Calculated properties

We ran GW (G₀W₀@PBE) on zirconium disulphide (P42/nmc) and found that its theoretical direct band gap is 1.618 eV.
We ran HSE06@PBE on lanthanum yttriate (P3m1) (under uniaxial strain of +2.4% in the [1-100] direction, other dimensions fixed) and found that its theoretical direct band gap is 6.246 eV.
When ScN (rock-salt, Fm-3m) is measured, the smallest direct gap is 2.1 eV. We ran hybrid DFT (HSE06) on zincblende scandium(III) nitride and found that its theoretical direct band gap is 3.612 eV.
We ran HSE06@PBE on InAl2N3 (P3m1) (under uniaxial strain of -3% in the [1-100] direction, other dimensions fixed) and found that its theoretical direct band gap is 1.496 eV.
When Al2PAs (P-4m2) is calculated with DFT (PBE), the theoretical direct band gap is 1.491 eV.
When AgAlS2 (I-42d) is measured, the band gap is 3.13 eV (chalcopyrite). We ran HSE06@PBE on chalcopyrite silver aluminum disulfide and found that its theoretical direct band gap is 3.042 eV.
When KMgAs (P4/nmm) is calculated with PBE0@PBE, the theoretical direct band gap is 2.615 eV.
Experimentally, ZnTe (P63mc) has a band gap of 2.3 eV (nanostructure, micro-photoluminescence of single nanowires at room temperature). When wurtzite zinc telluride is calculated with AM05, the theoretical direct band gap is 1.071 eV.
We ran PBEsol0 on Ga2AlBAs4 (Pm) (uniaxial strain ε = -0.75% along [100]) and found that its theoretical direct band gap is 2.006 eV.
We ran HSE06@PBE on Ga4AlPAs4 (Cm) ((001) plane strained biaxially by +2.25%) and found that its theoretical direct band gap is 1.385 eV.
When LaScAl2O6 (R32) is calculated with hybrid DFT (HSE06), the theoretical direct band gap is 5.579 eV.
We ran PBE+U on Cu2InGaO4 (P2/m) and found that its theoretical direct band gap is 0.776 eV.
We ran PBE0@PBE on InAlAsP (Pmm2) (uniaxial strain ε = -1% along [100]) and found that its theoretical direct band gap is 2.205 eV.
We ran HSE03 on InGaPAs (P3m1) and found that its theoretical direct band gap is 0.492 eV.
We ran PBE0 on Sc2Ge2O5 (P-3m1) and found that its theoretical direct band gap is 2.426 eV.
When GeSc2SeTe3 (Imm2) ((100) plane strained biaxially by +3%) is calculated with hybrid DFT (HSE06), the theoretical direct band gap is 1.238 eV.
When Mg3SeTe2 (Imm2) is calculated with HSE06@PBE, the theoretical direct band gap is 2.971 eV.
When ZnCd5Se5Te (Cm) is calculated with HSE06@PBE, the theoretical direct band gap is 1.245 eV.
We ran HSE06@PBE on Be2YN2Cl (P-6m2) ((0001) plane strained biaxially by -1.6%) and found that its theoretical direct band gap is 2.706 eV.
We ran PBEsol+D3(BJ) on InGaAlP3 (Cm) (at 4 GPa) and found that its theoretical direct band gap is 1.545 eV.
When TiGeSi4N8 (I-4) is calculated with GFN1-xTB (tight binding), the theoretical direct band gap is 1.416 eV.
When hafnium titanate (P-4m2) is calculated with GW (G₀W₀@PBE), the theoretical direct band gap is 3.979 eV.
We ran HSEsol on ScInAl2N4 (P4/mmm) and found that its theoretical direct band gap is 2.135 eV.
Experiment gives unstrained Al2SiO5 (Pnma) a band gap of 9.1 eV (single crystal, XPS valence edge plus core-level electron energy loss onset). When sillimanite (Al2SiO5) (uniaxial strain ε = +2% along [001]) is calculated with PBE+D3, the theoretical direct band gap is 5.127 eV.